Measurements on unstrained AlSb (zincblende, F-43m) find a smallest direct gap of 2.3 eV (295 K, critical point E0, electroreflectance). GW (G₀W₀@LDA) predicts that wurtzite aluminum antimonide (+2.4% (0001) biaxial strain) has a calculated lowest direct bandgap of 0.789 eV.

r²SCAN predicts that SbVSe$_{4}$ (P$\bar{6}$m2) has a net magnetic moment μ of 0.17 μ_B/atom.

rSCAN gives NbReS$_{2}$Se$_{2}$ (P$\bar{6}$m2) a density of states within about 0.2 eV of the Fermi energy of 0.656 states/eV per atom.

SevenNet-0 (machine-learned potential) predicts that SnC (P63mc) (+2% biaxial strain in the (0001) plane) has an energy relative to the unstrained structure of 13.13 meV per atom and an average in-plane normal stress (+ tensile, − compressive) of 6.224 GPa.

PBE gives ZrCoP (F$\bar{4}$3m) a formation enthalpy of -0.99 eV atom⁻¹.

MACE-MPA-0 (machine-learned potential) predicts that TaWMo (Fmm2) (-3% (001) biaxial strain) has an energy relative to the unstrained structure of 47.50 meV per atom and an average in-plane normal stress (+ tensile, − compressive) of -15.79 GPa.

WC predicts that Sc$_{3}$InN$_{4}$ (Pm$\bar{3}$m) (remark: doubtful: it includes the strain energy of another functional's geometry) has a formation enthalpy of -1.46 eV atom⁻¹.

LDA gives HfZr$_{3}$Se$_{8}$ (C222) a formation enthalpy of -1.20 eV atom⁻¹.

PBEsol gives Nb4CN3 (R-3m) a mean atomic volume of 10.7 Å^3/atom.

GFN1-xTB (tight binding) predicts that Cu2ClBr (P3m1) has a hole effective mass m$_{h}$* harmonically averaged over directions of 3.660 mₑ.

PBEsol gives Tl2Ag2SnS4 (Ibam) a hole effective mass m$_{h}$* harmonically averaged over directions of 0.865 mₑ.

PBEsol gives Al$_{3}$InP$_{4}$ (P$\bar{4}$3m) an electron band mass of 0.46 mₑ.

LDA gives TiNbN2 (P2/m) (+1.6% biaxial strain in the (001) plane, other dimensions held) a density of states within about 0.4 eV of the Fermi energy of 0.436 states/eV per atom, an energy relative to the unstrained structure of 11.15 meV per atom and an average in-plane normal stress (+ tensile, − compressive) of 11.34 GPa.

r2SCAN+D3(BJ) predicts that MgZnCl$_{4}$ (P$\bar{4}$m2) (ε = +2% along [110], all other strain components zero) has an energy relative to the unstrained structure of 0.646 meV per atom and a σ (uniaxial, tension positive) of 0.696 GPa.

PET-OMAD-S (machine-learned potential) predicts that PbGe$_{7}$ (P3m1) (at 1 gigapascals) has a mean atomic volume of 24.4 Å^3/atom.

r2SCAN+D3(BJ) gives HfCl3 (P63/mcm) (at 0.5 GPa) a ΔV/V$_{0}$ of -2.969 %.

PBE gives Co$_{2}$AgAl$_{3}$ (Cm) a calculated electronic band gap of 0.00 eV.

PBEsol predicts that hafnium nitride (HfN) (P6$_{3}$/mmc) (at 15 gigapascals) has a density of states within about 0.2 eV of the Fermi energy of 0.240 states/eV per atom.

HSEsol predicts that a nanosheet of InGaS$_{2}$ has a calculated electronic band gap of 3.02 eV.

HSEsol predicts that a sheet of BiSBr has a calculated electronic band gap of 2.13 eV.

PBEsol predicts that a nanosheet of SnGeSSe (uniaxial strain of +2% parallel to the shortest primitive vector, no Poisson relaxation) has a hole effective mass m$_{h}$* harmonically averaged over directions of 0.232 mₑ, an energy relative to the unstrained structure of 2.397 meV per atom and a 2D uniaxial stress σ (positive in tension) of 1.899 N/m.

GLLB-SC predicts that Sr$_{2}$ZrTiO$_{6}$ (P4/mcc) has a calculated lowest direct bandgap of 4.993 eV.

PET-OMAD-S (machine-learned potential) gives Sn$_{3}$SeTe$_{2}$ (P$\bar{3}$m1) (-1.2% (0001) biaxial strain) a mean atomic volume of 29.1 Å^3/atom.

In the lab, Li13Sn5 (P-3m1) shows a = 4.7, c = 17.12 Å (diffraction) and a density of 3.46 g/cm³. r²SCAN predicts that Li$_{13}$Sn$_{5}$ (P$\bar{3}$m1) has an a-axis lattice constant of 4.687 Å, a lattice constant c of 17.03 Å, a volumetric mass density of 3.504 g/cm3 and a nearest-neighbor distance averaged over all atoms of 2.799 Å.

PBE predicts that Al$_{3}$NSb$_{2}$ (P3m1) (-3.6% equibiaxial strain in (0001), other strain components zero) has an average in-plane normal stress (+ tensile, − compressive) of -4.098 GPa.

PBEsol predicts that YScN$_{2}$ (C2/m) (+3% (001) biaxial strain) has a maximum first-shell bond length around nitrogen of 2.461 Å and a lattice strain perpendicular to the (001) planes of -1.421 %.

MACE-MPA-0 (machine-learned potential) predicts that antiperovskite Cr$_{3}$GaN has a formation enthalpy of -0.28 eV atom⁻¹.

LDA gives osbornite (titanium nitride) (+1.5% (110) biaxial strain) a density of states within about 0.2 eV of the Fermi energy of 0.406 states/eV per atom, a mean magnitude of the group velocity on the Fermi surface of 7.189 10⁵ m/s, an energy relative to the unstrained structure of 8.164 meV per atom and an average in-plane normal stress (+ tensile, − compressive) of 9.338 GPa.

r²SCAN predicts that HfAu2 (I4/mmm) (remark: without LO-TO splitting) has a top zone-centre optical mode of 145 1/cm.

r²SCAN predicts that a nanosheet of Sn$_{2}$BiNbO$_{6}$ (biaxial in-plane strain ε = +0.8%) has an ionization potential (IP) of 5.82 eV.

PBEsol predicts that fluorite-type terbium dihydride (-0.75% (111) biaxial strain) (remark: not the ground state; doubtful: the cells may differ in a second way, such as a distortion that only some of them made, so their differences needn't come from the stated change) has a density of states within about 0.2 eV of the Fermi energy of 2.672 states/eV per atom.

PBEsol gives ZrW$_{3}$TiC$_{5}$ (R3m) (-1.2% (0001) biaxial strain) a density of states within about 0.2 eV of the Fermi energy of 0.444 states/eV per atom and an average in-plane normal stress (+ tensile, − compressive) of -5.720 GPa.